According to GGA-PBEsol, the (110) surface of SnPbS2 (P4/mmm) (11.7 Å film) has a VBM depth below vacuum of 4.2 eV.
According to revTPSS, a substitutional F impurity at the O site (F_O) (site 1 of 2) in Rb₃TaO₈ (I4̄2m, #121) (1 out of 16) has a total spin moment ms of the cell of 1 μB and a largest atomic spin magnetic moment of 0.261 μB.
At the PET-OMAD-S (machine-learned potential) level, Mg₂Zn₂Cd₂SSe₅ (P3m1, #156) shows a shear modulus (VRH average) of 16.68 GPa, an isotropic Young's modulus in the Voigt–Reuss–Hill (VRH) scheme of 45.34 GPa, a C11 of 75.37 GPa, a C12 of 43.88 GPa, a C13 of 37.63 GPa and a C33 of 94.75 GPa.
At the GGA-PBE level, the (11-20) surface of Sr2N (R-3m) (3.8 Å film) shows a calculated bandgap energy of 0.0 eV.
At the GGA-PBEsol level, Y₂SiGeO₇ (Cm, #8) shows a calculated bandgap energy of 4.5 eV.
At the GGA-PBE level, the (112̄0) Si₂CGe surface (R3m, #160) (5.2 Å thin film) shows a mean nearest-neighbour (NN) spacing of 2.008 Å, a film thickness t from the outermost nuclear positions of 4.775 Å and a shortest interatomic distance of 1.811 Å.
At the GGA-PBE level, ordered NiGe₀.₅Si₀.₅ (Pmc2₁, #26) shows a N(E) within ~0.2 eV of EF of 0.284 states/eV per atom.
At the GGA-PBEsol level, a neutral Si vacancy in CoNiSi4 (P4/mmm) (24-atom cell) shows a N(E) within ~0.4 eV of EF of 0.309 states/eV per atom.
At the r2SCAN+D3(BJ)-ATM level, a substitutional N impurity at the O site (N_O) (3-fold site) in ZnWO₄ (P2/c, #13) (12.5% N doping) shows a calculated widest gap in the density of states around EF of 1.213 eV and a calculated HOMO-LUMO energy gap ΔEHL of 1.013 eV.
According to r2SCAN+rVV10, a substitutional B impurity at the C site (B_C) (site 5 of 5) in Sn₆C₅Ge (P3m1, #156) (1 out of 15) has a N(E) within ~0.4 eV of EF of 0.050 states/eV per atom.
At the PBE+D3(BJ) level, In₂GaAlAs₂P₂ (P1, #1) shows a calculated widest gap in the density of states around EF of 0.610 eV and a calculated HOMO-LUMO energy gap ΔEHL of 0.610 eV.
According to MACE-MPA-0 (machine-learned potential), Ti₂CoAuGe₂ (Pmn2₁, #31) (remark: without LO-TO splitting) has a top zone-centre optical mode of 268 1/cm.
According to HSE06@PBE, the (112̄0) ordered Cd₀.₅Zn₀.₅Se surface (P3m1, #156) (10.3 Å thin film) has an EA of 3.9 eV.
At the PBE+D3(BJ) level, a 2D sheet of Mo₃ReS₈ (Pm, #6) (2 monolayers) shows a mean nearest-neighbour (NN) spacing of 2.395 Å, a thickness between the outermost atoms of 9.220 Å and an avg. interlayer spacing of 6.018 Å.
According to SevenNet-0+D3(BJ) (machine-learned potential), BiSbTe₃ (Cm, #8) has a shear modulus (VRH average) of 12.73 GPa and an isotropic Young's modulus in the Voigt–Reuss–Hill (VRH) scheme of 34.71 GPa.
According to PW91, In2PSb (P3m1) has a N(E) within ~0.2 eV of EF of 0.046 states/eV per atom.
According to GGA-PBEsol, Zn3NiTiSiO8 (R3m) has a magnetization M of 0.1 Bohr magnetons per atom.
At the SevenNet-0+D3(BJ) (machine-learned potential) level, WSSe (Cm, #8) shows a mean atomic volume of 19 Å³/atom.
At the GGA-PBEsol level, FeNiB (Fmmm, #69) shows a magnetization M of 0.6 Bohr magnetons per atom.
According to PW91, quartz (SiO₂) (P3₂21, #154) has a calculated bandgap energy of 5.8 eV. When SiO2 (P3221) is measured, the band gap is 8.9 eV (α-quartz).
According to r2SCAN+rVV10, SnPtSSe₃ (P3m1, #156) (remark: doubtful: the average over energy may be far from the value at the Fermi level itself, and can even change the other way) has a N(E) within ~0.4 eV of EF of 0.089 states/eV per atom.
At the SevenNet-0 (machine-learned potential) level, a neutral Sn vacancy (next to 1 Si and 3 Sn) in Sn2GeSi (R3m) (28-atom cell, from the pure elements) shows a defect formation enthalpy ΔHf of 0.0 eV.
At the GGA-PBE level, the (112̄0) ordered Ga₀.₂Al₀.₈P surface (R3m, #160) (7.8 Å thin film) shows a calculated minimum vertical band gap of 1.557 eV.
According to GGA-PBE, the (112̄0) MgGeN₂ surface (R3̄m, #166) (8.9 Å thin film) (remark: doubtful: it includes the strain energy of another functional's geometry) has a surface energy σ of 1.9 J m-2.
According to rev-vdW-DF2, ordered PdGe₀.₅Si₀.₅ (Pmn2₁, #31) has a N(E) within ~0.2 eV of EF of 0.259 states/eV per atom.
At the GGA-PBE level, the (112̄0) LiNiO₆I surface (P312, #149) (9.9 Å thin film) (remark: doubtful: the gap is so narrow that the bands may be crossed or inverted) shows a calculated minimum vertical band gap of 0.037 eV.
According to revTPSS, a (100) film of CsHF2 (about 9 Å thick (on the ordered crystal's own axes), with Br for the outermost F) has an EA of 1.9 eV.
According to rSCAN, the (100) ordered TiSi₀.₅Ge₀.₅ surface (Pmn2₁, #31) (3.7 Å thin film) (remark: doubtful: it includes the strain energy of another functional's geometry) has a surface energy σ of 1.8 J m-2.
According to r2SCAN meta-GGA, a 2D sheet of PbSnO₂ (P4mm, #99) (2 monolayers) (remark: doubtful) has a VBM depth below vacuum of 5.7 eV.
At the GGA-PBEsol level, the (100) YPtGa₃ surface (I4̄m2, #119) (8.1 Å thin film) shows a surface energy σ of 1.3 J m-2.
At the PBE+D3(BJ) level, TaRhTe₄ (Pmn2₁, #31) shows a unit cell dimension a of 3.741 Å, a b of 12.55 Å, a cell length c of 12.84 Å, a ρ_calc of 8.753 g/cm³, a mean nearest-neighbour (NN) spacing of 2.692 Å and an avg. interlayer spacing of 6.419 Å. When it is measured, a = 3.757, b = 12.548, c = 13.166 Å (powder XRD, on the paper's own axes).
At the GGA-PBEsol level, the (110) MnFeCo₂ surface (P4mm, #99) (3.4 Å thin film) (remark: doubtful) shows a N(E) within ~0.2 eV of EF of 1.355 states/eV per atom and a spin polarisation of the electronic states near the Fermi level of -52.03 %.